When Rh2PdAl in P4/mmm, #123 is calculated with HISS, the theoretical band gap is 0.0 eV.

We ran HISS on rock-salt GaP and found that its N(E) within ~0.4 eV of EF is 0.392 states/eV per atom and its highest Γ-point phonon frequency of the simulation cell is 283.8 cm⁻¹.

When RbAgCl2 in P4/nmm, #129 is calculated with DFT-PBEsol (remark: without LO-TO splitting), the top zone-centre optical mode is 239 cm⁻¹.

We ran HSE06+BSE on LuSbBr6 in C2, #5 (remark: doubtful) and found that its Eb (lowest direct exciton) is 0.792 eV, its lowest optically allowed excitonic transition energy is 3.145 eV and its RI at 589 nm (incl. excitons) is 2.362.

When smithsonite (ZnCO3) in R-3c, #167 is calculated with DFT-PBEsol, the average volume per atom is 9 Å3/atom. In experiments on ZnCO3 (R-3c), the volume is 9.39 Å³/atom (diffraction).

When Au2GaSb in R3m is calculated with DFT-HSE06, the theoretical band gap is 0.0 eV.

When TiRu5Si4 in P4/mmm, #123 is calculated with PBEsol+SOC, the N(E) within ~0.2 eV of EF is 0.286 states/eV per atom.

When Rh3CoGa2 in P2/m, #10 is calculated with optPBE-vdW, the formation enthalpy is -0.4 eV/atom.

When ordered PbZnSe1.5Te0.5 in Pm, #6 is calculated with DFT-PBEsol, the formation enthalpy is -0.5 eV/atom.

When Ba2Cu2HfS5 in C2/m, #12 is calculated with DFT-r2SCAN, the average volume per atom is 22 Å3/atom.

We ran DD-r²SCANH on IBr in P21/c and found that its theoretical band gap is 2.2 eV.

When ReO3-type CaZrF6 is calculated with PET-MAD-S 1.6 (machine-learned potential) (remark: without LO-TO splitting), the top zone-centre optical mode is 620 cm⁻¹. When it is measured, the highest zone-centre phonon is 637 cm⁻¹ (powder, 295 K, micro-Raman).